LiDyO2 (P21/c) | r2SCAN | total (electronic + ionic) dielectric constant 12.0
CaB$_2$O$_4$ (C2, #5) | r2SCAN | total (electronic + ionic) dielectric constant 7.6
eitelite Na$_2$Mg(CO$_3$)$_2$ | r2SCAN | total (electronic + ionic) dielectric constant 6.7
NaLiSO$_4$ (I-4, #82) | r2SCAN | total (electronic + ionic) dielectric constant 6.3
Ba$_2$SeCl$_2$ (I4/mmm, #139) | r²SCAN+rVV10 | total (electronic + ionic) dielectric constant 18.8
CaBiO$_2$Cl (P2$_1$/m, #11) | r2SCAN | total (electronic + ionic) dielectric constant 12.8
La2MgTiO6 (P21/m) | r2SCAN | total (electronic + ionic) dielectric constant 51.5; vs experimental value: La2MgTiO6 (P21/c): static permittivity 27.6 (powder, microwave resonator)
Ca2BN2(N3) (R-3m) | r2SCAN | total (electronic + ionic) dielectric constant 7.5
Y2CI2 (R-3m) | r²SCAN+rVV10 | total (electronic + ionic) dielectric constant 27.6
Cs4W3Mo3O20 (C2) | r2SCAN | total (electronic + ionic) dielectric constant 7.1
α-NaVO$_3$ (C2/c, #15) | r2SCAN | total (electronic + ionic) dielectric constant 6.6; vs experimental value: static permittivity 17 (α, single crystal, along Z)
LiBa$_2$SbTe (P-6m2, #187) | r²SCAN+rVV10 | total (electronic + ionic) dielectric constant 14.5
CsTlBi$_2$S$_4$ (Pm, #6) | r²SCAN+rVV10 | total (electronic + ionic) dielectric constant 44.6
Pb$_2$SBr$_2$ (P-3m1, #164) | r²SCAN+rVV10 | total (electronic + ionic) dielectric constant 36.2
PbSnF$_4$ (Aem2, #39) | r²SCAN+rVV10 | total (electronic + ionic) dielectric constant 37.4
Na$_2$Nb$_2$(P$_2$O$_7$)$_3$ (P6$_3$/m, #176) | r2SCAN | total (electronic + ionic) dielectric constant 8.0
half-Heusler LiCdP (F-43m) | HSE06 | total (electronic + ionic) dielectric constant 16.2
La3Cu3P4 (I-43d) | r2SCAN | total (electronic + ionic) dielectric constant 26.3
CH2N2 (Fdd2) | r2SCAN | total (electronic + ionic) dielectric constant 6.8
Li2SiN2 (I-42d) | r2SCAN | total (electronic + ionic) dielectric constant 9.9
YTeCl (Pmmn, #59) | r²SCAN+D4 | total (electronic + ionic) dielectric constant 11.2
NbO$_2$Cl (Pnma, #62) | PBE+D3 | total (electronic + ionic) dielectric constant 11.9
LiBePdBr$_5$ (C2/m, #12) | r²SCAN+rVV10 | total (electronic + ionic) dielectric constant 6.5
YTiTaO$_6$ (P2$_1$/c, #14) | r2SCAN | total (electronic + ionic) dielectric constant 41.0; vs experimental value: YTiTaO6 (Pbcn): static permittivity 22.1 (ceramic, microwave frequency)
wurtzite ZnO (P63mc) | r²SCAN+rVV10 | total (electronic + ionic) dielectric constant 8.9; vs experimental value: static permittivity 8.2 (wurtzite, clamped (constant strain), infrared reflectivity)
Li3BiBr6 (R3) | r2SCAN | total (electronic + ionic) dielectric constant 16.1
TlCuS (P4/nmm) | r2SCAN | total (electronic + ionic) dielectric constant 42.2
RbBe$_2$F$_5$ (C2, #5) | r2SCAN | total (electronic + ionic) dielectric constant 4.4
TbScO3 (Pnma) | r2SCAN | total (electronic + ionic) dielectric constant 24.6; vs experimental value: TbScO3 (amorphous): static permittivity 26 (thin film on Si, EOT plots)
CsKTeS$_2$ (Cmc2$_1$, #36) | r²SCAN+rVV10 | total (electronic + ionic) dielectric constant 9.1
RbLiHfF$_6$ (Pnma, #62) | r2SCAN | total (electronic + ionic) dielectric constant 6.3
BiSeBr (Pnma, #62) | r²SCAN+D4 | total (electronic + ionic) dielectric constant 35.0